Simulation summary

As measured, MgIn (P4/mmm) has a = 4.58 Å (L1_0, face-centred tetragonal cell). Within r2SCAN meta-GGA, L10 MgIn is found to have a lattice parameter a of 3.2201 Å and a cell parameter along the c axis of 4.3762 Å. gadolinium-doped wurtzite Al0.67Sc0.33N (4.17% of cation sites) (zero stress, one Al30Sc16Gd2N48 special quasirandom structure (SQS)) was studied in r2SCAN meta-GGA (remark: not checked against measurements), where its lattice parameter a equals 3.298 Å and its cell parameter c equals 5.032 Å. polar orthorhombic (Pca21) ZrO2 with Mo on 12.5% of the cation sites and compensating vacancies on 6.25% of the cation sites (stress-free, one quasi-random Zr26Mo4O64 cell) was studied in DFT (PBEsol) (remark: not checked against measurements), where its lattice parameter a equals 5.288 Å, its b equals 5.032 Å and its cell parameter c equals 5.080 Å. Within r2SCAN+rVV10, Hf0.5Zr0.5O2:Ba (Pca2₁, 3.12% cation-site substitution, 1.56% of O sites vacant for charge balance) ((111) film, -2% epitaxial strain, one Zr16Hf15BaO63 SQS supercell) (remark: not checked against measurements) is found to have a lattice parameter a of 5.225 Å, a b of 5.007 Å and a cell parameter c of 5.051 Å. Within r2SCAN+rVV10, a 180° ferroelectric domain wall lying in the (11-20) plane of wurtzite Al0.667Sc0.167Y0.167N ({11-20} inversion domain boundary, 240 sites, one random draw of the alloy disorder) is found to have a unit-cell parameter a in the single-domain state of 3.310 Å and a cell length c (monodomain) of 5.057 Å. Experimentally, CaBe2Ge2 (P4/nmm) has a = 4.02, c = 9.92 Å (diffraction). CaBe2Ge2 in P4/nmm was studied in r2SCAN meta-GGA, where its lattice parameter a equals 4.013 Å and its cell parameter along the c axis equals 9.839 Å. Within DFT (PBEsol), Hf0.25Zr0.75O2:Ba (Pca2₁, 6.25% cation-site substitution, 3.12% of O sites vacant for charge balance) (zero stress, one Zr23Hf7Ba2O62 special quasirandom structure (SQS)) (remark: not checked against measurements) is found to have a lattice parameter a of 5.293 Å, a b of 5.040 Å and a cell parameter c of 5.124 Å. layered hexagonal GaN doped with 8.33 cat% La, held flat (ε_xx = ε_yy = +2% referred to the wurtzite phase's (0001) plane, one SQS realization, Ga44La4N48) was studied in r2SCAN+rVV10 (remark: not checked against measurements), where its lattice parameter a equals 3.313 Å and its cell parameter c equals 5.018 Å. layered hexagonal phase of AlN containing magnesium at 12.5% and silicon at 12.5% of the cation sites, constrained to stay flat (zero stress, one Al36Mg6Si6N48 special quasirandom structure (SQS)) was studied in DFT (PBEsol) (remark: not checked against measurements), where its lattice parameter a equals 3.314 Å and its cell parameter c equals 4.143 Å. HfO2 (Pca2₁) doped with Ti at 6.25% of the cation sublattice ((111) film, -2% epitaxial strain, one Hf30Ti2O64 SQS supercell) was studied in DFT-LDA (remark: not checked against measurements), where its lattice parameter a equals 5.125 Å, its b equals 4.921 Å and its cell parameter c equals 4.947 Å. ZrO2 (Pca2₁) doped with Ce at 18.8% of the cation sublattice (zero stress, one Zr26Ce6O64 special quasirandom structure (SQS)) was studied in HSE06 hybrid DFT (remark: not checked against measurements), where its lattice parameter a equals 5.318 Å, its b equals 5.136 Å and its cell parameter c equals 5.160 Å. ZrO2 (Pca2₁) doped with Ge at 6.25% of the cation sublattice ((001) film, -1% epitaxial strain, one Zr30Ge2O64 SQS supercell) was studied in r2SCAN+rVV10 (remark: not checked against measurements), where its lattice parameter a equals 5.243 Å, its b equals 4.992 Å and its cell parameter c equals 5.100 Å. wurtzite-type GaN with strontium substituted on 4.17% and zirconium on 4.17% of the cation sites (zero stress, one Ga44Sr2Zr2N48 special quasirandom structure (SQS)) was studied in r2SCAN meta-GGA (remark: not checked against measurements), where its lattice parameter a equals 3.236 Å and its cell parameter c equals 5.229 Å. Within DFT (PBEsol), anatase-phase TiO2 ((100) film at +0.5% biaxial strain, space group Imma, the ideal anatase cell's axes) (remark: not checked against measurements) is found to have a lattice parameter a of 3.754 Å, a lattice constant b of 3.789 Å, a unit-cell edge length c of 9.600 Å and a volume per formula unit of 34.13 Å^3. perovskite SrTiO3 with 1 Zr for Ti in 4 formula units ((111) film at -2% biaxial strain, space group P1, pseudocubic axes a ≤ b ≤ c) was studied in r2SCAN+rVV10 (remark: not checked against measurements; for one orientation of the dopants), where its lattice parameter a equals 3.901 Å, its lattice constant b equals 3.911 Å, its unit-cell edge length c equals 3.945 Å, its volume per formula unit equals 60.14 Å^3, its average bond angle at the anions bridging octahedra equals 166.5 ° and its maximum deviation of the cell angles from 90° equals 1.6 °. Within r2SCAN+rVV10, layered hexagonal AlN doped with 8.33 cat% Sc, held flat (ε_xx = ε_yy = -3% referred to the wurtzite phase's (0001) plane, one SQS realization, Al44Sc4N48) (remark: not checked against measurements) is found to have a lattice parameter a of 3.047 Å and a cell parameter c of 4.599 Å. Experimentally, B2 Si1 V5 (I4/mcm) has a = 5.81, c = 10.79 Å (diffraction). Within r2SCAN meta-GGA, B2 Si1 V5 in I4/mcm is found to have a lattice parameter a of 5.753 Å and a cell parameter along the c axis of 10.696 Å. layered hexagonal AlN with Zr donors on 18.8% of the cation sublattice and compensating metal-site vacancies on 6.25% of it, flat layers imposed (zero stress, one Al36Zr9N48 special quasirandom structure (SQS)) was studied in DFT-LDA (remark: not checked against measurements), where its lattice parameter a equals 3.369 Å and its cell parameter c equals 4.246 Å. Within r2SCAN+rVV10, boron-doped wurtzite GaN (4.17% of cation sites) ((0001) film, -2% epitaxial strain, one Ga46B2N48 SQS supercell) (remark: not checked against measurements) is found to have a lattice parameter a of 3.088 Å and a cell parameter c of 5.184 Å. Measurements on LiPd (Pm-3m) find a = 2.986 Å (diffraction). Within r2SCAN meta-GGA, CsCl-type LiPd in Pm-3m is found to have a lattice parameter a of 2.959 Å. Within HSE06 hybrid DFT, polar orthorhombic (Pca21) HfO2 with Sc on 12.5% of the cation sites and Nb on 12.5% of the cation sites (stress-free, one quasi-random Hf24Sc4Nb4O64 cell) (remark: not checked against measurements) is found to have a lattice parameter a of 5.234 Å, a b of 5.006 Å and a cell parameter c of 5.043 Å. boron-doped wurtzite GaN (25% of cation sites) (zero stress, one Ga36B12N48 special quasirandom structure (SQS)) was studied in HSE06 hybrid DFT (remark: not checked against measurements), where its lattice parameter a equals 3.022 Å and its cell parameter c equals 4.963 Å. Within DFT-LDA, zinc blende Al0.67Sc0.33N with Mg on 2.08% of the cation sites and Ti on 2.08% of the cation sites (stress-free, one quasi-random Al30Sc16TiMgN48 cell) (remark: not checked against measurements) is found to have a lattice parameter a of 4.506 Å. As measured, RhAl (Pm-3m) has a = 2.981 Å (B2). Within RPBE, B2 RhAl in Pm-3m is found to have a lattice parameter a of 3.020 Å. polar orthorhombic ZrO2 (space group Pca2_1) with 6.25% of the cations replaced by La and 6.25% by Nb ((001) film, 0% epitaxial strain, one Zr28La2Nb2O64 SQS supercell) was studied in DFT-LDA (remark: not checked against measurements), where its lattice parameter a equals 5.231 Å, its b equals 5.052 Å and its cell parameter c equals 5.065 Å. Within DFT (PBEsol), ZrO2:Ga (Pca2₁, 6.25% cation-site substitution, 1.56% of O sites vacant for charge balance) ((001) film, -1% epitaxial strain, one Zr30Ga2O63 SQS supercell) (remark: not checked against measurements) is found to have a lattice parameter a of 5.195 Å, a b of 4.991 Å and a cell parameter c of 5.100 Å. Within HSE06 hybrid DFT, w-Al0.75Sc0.25N with 18.8% Zr and 6.25% compensating vacancies on the cation sublattice (zero stress, one Al24Sc12Zr9N48 special quasirandom structure (SQS)) (remark: not checked against measurements) is found to have a lattice parameter a of 3.429 Å and a cell parameter c of 4.657 Å. Within r2SCAN+rVV10, perovskite CaTiO3 with 1 Mg for Ca in 8 formula units (stress-free, space group Pm, pseudocubic axes a ≤ b ≤ c) (remark: not checked against measurements) is found to have a lattice parameter a of 3.785 Å, a lattice constant b of 3.795 Å, a unit-cell edge length c of 3.806 Å, a volume per formula unit of 54.67 Å^3, an average bond angle at the anions bridging octahedra of 151.8 ° and a maximum deviation of the cell angles from 90° of 1.1 °. Within r2SCAN meta-GGA, lutetium-doped wurtzite AlN (16.7% of cation sites) ((0001) film, 0% epitaxial strain, one Al40Lu8N48 SQS supercell) (remark: not checked against measurements) is found to have a lattice parameter a of 3.211 Å and a cell parameter c of 5.056 Å. layered hexagonal phase of AlN containing zinc at 4.17% and titanium at 4.17% of the cation sites, constrained to stay flat (zero stress, one Al44Zn2Ti2N48 special quasirandom structure (SQS)) was studied in DFT-LDA (remark: not checked against measurements), where its lattice parameter a equals 3.287 Å and its cell parameter c equals 4.130 Å. polar orthorhombic HfO2 (space group Pca2_1) with 12.5% of the cations replaced by La and 6.25% by Mo (zero stress, one Hf26La4Mo2O64 special quasirandom structure (SQS)) was studied in DFT (PBEsol) (remark: not checked against measurements), where its lattice parameter a equals 5.316 Å, its b equals 5.102 Å and its cell parameter c equals 5.120 Å. a (101) superlattice of rutile TiO2 and SiO2 (1 and 3 cation planes in turn, stress-free, space group P21, the ideal rutile cell's axes) was studied in DFT-LDA (remark: not checked against measurements), where its lattice parameter a equals 4.231 Å, its lattice constant b equals 4.250 Å, its unit-cell edge length c equals 2.762 Å, its volume per formula unit equals 24.83 Å^3 and its maximum deviation of the cell angles from 90° equals 0.6 °.